Simulation summary

## clinopyroxene magnesium metagermanate in C2/c
HSE06 results
computed direct band gap: 4.73 eV
computed fundamental gap including spin–orbit effects: 4.59 eV
measured: MgGeO3 (Pbca): optical gap = 5.68 eV (polycrystal, 295 K, diffuse reflectance)

## Sr2Pd3P3 in Immm
r2SCAN results
minimum P–P interatomic distance: 2.26 Å
distance between the nearest palladium and phosphorus atoms: 2.41 Å
distance between the nearest strontium and palladium atoms: 3.14 Å
distance between the nearest strontium and phosphorus atoms: 3.18 Å

## Tl2Cu(SeO3)2 in C2/m
r2SCAN+rVV10 results
computed direct band gap: 1.27 eV
computed fundamental gap including spin–orbit effects: 1.23 eV

## Tl2YScS4 in P2/m
r2SCAN+rVV10 shifted to the HSE06 gap results
computed blueshift of the absorption onset from the bandgap: 1.46 eV
absorption threshold for vertical transitions at α = 10 μm⁻¹: 3.35 eV
linear absorption coefficient (direct transitions, 589 nm): 0.0052 per μm
maximum theoretical PV efficiency for a 0.5-micrometer-thick absorber (direct absorption only): 2.9 %

## BaNiF5 in Immm
r2SCAN+U results
principal EFG component Vzz at the Ba site: -5.50 ×10²¹ V/m²
η of the EFG at Ba: 0.82
Ba quadrupolar coupling magnitude: 31.4 MHz
frequency of the uppermost Ba NQR line: 17.4 MHz
principal EFG component Vzz at the Ni site: -4.50 ×10²¹ V/m²
η of the EFG at Ni: 0.01

## CsRbTl2I8 in I-4
r2SCAN+rVV10 results
mean Bader charge on cesium atoms: 0.82 e
mean Bader charge on rubidium atoms: 0.84 e
mean Bader charge on thallium atoms: 0.82 e
mean Bader charge on iodine atoms: -0.41 e

## Ti5Mn4Ag in P4/mmm
r2SCAN results
maximum ρλ over the transport axes: 18.8 ×10⁻¹⁶ Ω m²
transport spin polarization Pt: -2 %

## TiV3Pd12 in P4/mmm
r2SCAN results
3d-projected electron count per Ti site in the occupied bands: 2.6
titanium 3d band centre (filled states only, Fermi level at zero): -2.73 eV
3d-projected electron count per V site in the occupied bands: 3.6
vanadium 3d band centre (filled states only, Fermi level at zero): -1.93 eV
4d-projected electron count per Pd site in the occupied bands: 9.3
palladium 4d band centre (filled states only, Fermi level at zero): -3.17 eV